α-LiPrW2O8: calculated and measured properties

Volume
- calculated, DFT-HSE06: 13.24 Å³/atom
- calculated, DFT-r2SCAN: 13.17 Å³/atom
- expt.: 12.93 Å³/atom (diffraction)